First-principles data

In the lab, KFeCl4 (P21) shows a volume of 29.37 Å³/atom (293 K, diffraction). KFeCl4 (P21/c) was studied in MACE-MPA-0 (machine-learned potential), where its volume equals 32 Å³/atom.
Within HSE06, arsenic incorporated on the selenium sublattice (2-fold site) in Ag2TeSe4 (Pbam) (on 1 of 16 sublattice sites) (remark: doubtful: the cells may differ in a second way, such as a distortion that only some of them made, so their differences needn't come from the stated change) is found to have a density of states within about 0.4 eV of the Fermi level of 0.278 states/eV per atom.
InGaPAs (R3m) was studied in HSE06, where its calculated widest gap near the Fermi level equals 0.864 eV and its calculated gap between filled and empty levels equals 0.864 eV.
Within HSE06, the (010) surface of RbInP (C2/m) (4.2 Å film) is found to have an electron affinity of 1.4 eV.